Computed values

| Formula | Symmetry | Theory | Orientationally averaged effective hole mass (harmonic average) [m0] | measured |
|---|---|---|---|---|
| Hg2GeTe4 | I-4, No. 82 | DFT-r2SCAN | 0.144 | hole mass 0.21 m_e (polycrystal, 323 K, density-of-states mass from Seebeck and Hall data) |
| HfZnN2 | R-3m, No. 166 | SOGGA | 0.482 | - |